CuO (Cc): calculated and measured properties

Volume: calculated: r2SCAN+U 10.03 Å³/atom | experiment: 10.16 Å³/atom (diffraction)